Q: What does MS2 give for simple cubic Bi?
A: The atomic volume is 33.3 Å³ per atom.
Experimentally, Bi (R-3m) has a volume of 34.99 Å³/atom (4 K, diffraction).

Q: What does DFT (PBEsol) give for TaW3C2 [P63/mmc] (at 8 GPa)?
A: The atomic volume is 12.4 Å³ per atom.

Q: What does MACE-MPA-0 (machine-learned potential) give for rutile GeO2 [P4_2/mnm] (initial structure: rutile)?
A: The atomic volume is 9.7 Å³ per atom.
As measured, GeO2 (P42/mnm) has a volume of 9.26 Å³/atom (diffraction).

Task: estimate the DFT (PBE) result for ZrTi2Nb2N5 [R3m].
Answer: atomic volume 10.6 Å³ per atom

Task: estimate the PET-MAD-S 1.6 (machine-learned potential) result for α-LiBO2 (-1.5% (001) biaxial strain).
Answer: atomic volume 9.3 Å³ per atom
As measured, unstrained LiBO2 (P21/c) has a volume of 9.26 Å³/atom (diffraction).

Q: What does PBE+D3(BJ) give for TlGaSeTe [P3m1] (-1.2% (0001) biaxial strain)?
A: The atomic volume is 29.7 Å³ per atom.

Q: What does DFT (PBEsol) give for Cd3PSb [P3m1] (at 2 GPa)?
A: The atomic volume is 22.9 Å³ per atom.

Task: estimate the PET-MAD-S 1.6 (machine-learned potential) result for Li4PbSe2I2 [P4/mmm].
Answer: atomic volume 27.8 Å³ per atom

Task: estimate the DFT (PBE) result for Rb2BaZnF6 [P4/mmm].
Answer: atomic volume 21.4 Å³ per atom

Q: What does DFT (r2SCAN) give for Mg2ZnHgSTe3 [Pmm2] (+1% (001) biaxial strain)?
A: The atomic volume is 30.0 Å³ per atom.

Q: What does DFT (r2SCAN) give for 3C-SiC?
A: The atomic volume is 10.3 Å³ per atom.
Measurements on SiC (F-43m) find a volume of 10.35 Å³/atom (diffraction).

Q: What does GFN1-xTB (tight binding) give for HfTi3C2N2 [Pmm2] (+3% [010] uniaxial strain)?
A: The atomic volume is 10.1 Å³ per atom.

Task: estimate the DFT (PBEsol) result for TiW3 [C2/m] (-1% [010] uniaxial strain).
Answer: atomic volume 15.5 Å³ per atom

Task: estimate the MACE-MPA-0 (machine-learned potential) result for LiScIr4O8 [F-43m].
Answer: atomic volume 11.8 Å³ per atom

Q: What does DFT (LDA) give for TiSi [Cmmm] (started as Amm2)?
A: The atomic volume is 13.8 Å³ per atom.

Q: What does PW91 give for wüstite (FeO)?
A: The atomic volume is 10.0 Å³ per atom.
In experiments on it, the volume is 10.12 Å³/atom (298 K, diffraction).